First-principles data

When a silicon-on-gallium substitution (11-fold site) in Ti2RhGa3 [P63/mmc] (1 in 18) is calculated with r2SCAN+SOC, the average DOS within approximately ±0.4 eV of the Fermi level is 0.519 states/eV per atom. When MgWRh2 [P4/mmm] is calculated with PET-OMat-S (machine-learned potential), the cell volume per atom is 15 Å3/atom. When Ag substituting for Li in LiBa2RuO6 [Fm-3m] (1 in 4) is calculated with PBEsol+DMFT, the maximum dynamically screened moment of a d shell in the paramagnetic state is 1.123 μB and the highest instantaneous on-site magnetic moment of the d electrons is 1.930 μB. Measurements on bulk AlP (F-43m) find a smallest direct gap of 3.62 eV. We ran revTPSS on the (11-20) surface of wurtzite AlP [P63mc] (3.9 Å film) and found that its calculated smallest valence-to-conduction band gap at the same k-point is 2.567 eV. When a beryllium-on-magnesium substitution in MgTe2 (magnesium ditelluride) [Pnnm] (1 in 16) is calculated with r²SCAN, the a-axis lattice constant is 5.783 Å, the lattice parameter b is 7.073 Å, the lattice parameter c is 4.418 Å, the mean dopant-site bond length (CN = 6) is 2.764 Å and the per-atom volume change ΔV/V_0 is -1.380 %. We ran r²SCAN on Ga substituting for Zn in VIr2Zn [P4/mmm] (1 in 8) and found that its average DOS within approximately ±0.4 eV of the Fermi level is 0.678 states/eV per atom. We ran r²SCAN on Ba3In2Ge4 [C2/m] and found that its average DOS within approximately ±0.2 eV of the Fermi level is 0.098 states/eV per atom. When a (110)-oriented surface of Rb3CrH6 [Fm-3m] (9.3 Å film) is calculated with HISS, the electron affinity χ is 1.6 eV. When the neutral lead self-interstitial in PbGe2F6 [C2/m] (36-atom cell, from the pure elements) is calculated with r²SCAN, the formation enthalpy is 3.2 eV. We ran v2-sregTM on the (001) surface of Sc5Sb4S [I4/mmm] (14.2 Å film) and found that its WF is 4.1 eV. When Cl substituting for Br (site 2 of 2) in KTl2Br3 [C2/m] (1 in 15) is calculated with GGA-PBEsol, the substitutional energy is -0.2 eV. Measurements on SrO (Fm-3m) find a volume of 14.99 Å³/atom (diffraction). When SrO (strontium monoxide) [P63/mmc] is calculated with r²SCAN, the cell volume per atom is 20 Å3/atom. We ran GGA-PBEsol on a phosphorus-on-arsenic substitution (3-fold site) in Ba2PtAs2 [C2/m] (1 in 12) and found that its average DOS within approximately ±0.4 eV of the Fermi level is 0.434 states/eV per atom. We ran HISS on the (001) surface of YScN2 [I41/amd] (9.3 Å film) and found that its electron affinity χ is 2.3 eV. When a (100)-oriented surface of BaPt2Ga2 [P4/nmm] (8.9 Å film) is calculated with HISS (remark: doubtful: it includes the strain energy of another functional's geometry), the surface energy is 0.8 J/m^2. When a (010)-oriented surface of CsGaCl3 [P-1] (6.6 Å film) is calculated with r²SCAN, the ionization potential (IP) is 6.1 eV. When a (101)-oriented film of Zr4GaSi (about 8 Å thick (on the ordered crystal's own axes), with Sn for the outermost Ga) is calculated with GGA-PBEsol, the average DOS within approximately ±0.2 eV of the Fermi level is 0.894 states/eV per atom. When a neutral Cu interstitial in Cd7HgS7Se [R3m] (48-atom cell, from the pure elements) is calculated with r²SCAN (remark: doubtful), the formation enthalpy is 1.6 eV. We ran r²SCAN on a (001)-oriented film of Ba4InO (about 9 Å thick (on the ordered crystal's own axes)) and found that its WF is 2.0 eV. We ran GGA-PBEsol on the (010) surface of monoclinic Cu2SiS3 [Cc] (11.0 Å film) and found that its ionization potential (IP) is 5.3 eV. We ran r²SCAN on InGa3S6 [P1] and found that its strong-absorption edge at α = 10 × 10⁴ cm⁻¹ is 3.487 eV, its spectral reflectance at 589 nm is 20.05 %, its refractive index n (λ = 589 nm) is 2.622, its optical constant k at λ = 589 nm is 0.000, its refractive index n (λ = 193 nm) is 2.506 and its optical constant k at λ = 193 nm is 1.730. When Zr3Ti2TaN6 [C2/m] is calculated with r²SCAN, the cell volume per atom is 11 Å3/atom. When a (100)-oriented surface of CaB2C2 [I4/mcm] (5.3 Å film) is calculated with GGA-PBEsol, the ionization potential (IP) is 4.9 eV. We ran GGA-PBEsol on Pd3AuSn [C2/c] and found that its Debye temperature Θ_D from the average sound velocity is 217.5 K. When a sodium-on-silicon substitution in Hf2Si (dihafnium silicide) [I4/mcm] (1 in 8) is calculated with r²SCAN, the substitutional energy is 5.5 eV. When Co substituting for Mn in MnRh2Al [Fm-3m] (1 in 8) is calculated with GGA-PBEsol, the a-axis lattice constant is 5.952 Å, the mean dopant-site bond length (CN = 8) is 2.562 Å and the per-atom volume change ΔV/V_0 is -0.309 %. Measurements on MnTe (P63mc) find a work function of 4.2 eV (film, UPS). When the (11-20) surface of wurtzite MnTe [P63mc] (8.9 Å film) is calculated with optB86b-vdW (remark: not the ground state), the WF is 4.8 eV. We ran GGA-PBEsol on BaCu2Al [P63/mmc] and found that its cell volume per atom is 22 Å3/atom. We ran MACE-MPA-0 (machine-learned potential) on RuOs3P2O10 [C2/m] and found that its cell volume per atom is 12 Å3/atom. We ran rVV10 on a nanosheet of WMoS3Se [C2/m] (1 layer) and found that its cleavage energy is 0.5 J/m^2. We ran HSE on SrHgO2 [R-3m] and found that its calculated largest gap near E_F is 3.834 eV and its calculated gap between the highest occupied and lowest unoccupied levels is 3.834 eV. We ran HISS on a copper-on-rhodium substitution in V5RhSi2 [P-4m2] (1 in 4) and found that its average DOS within approximately ±0.4 eV of the Fermi level is 0.465 states/eV per atom.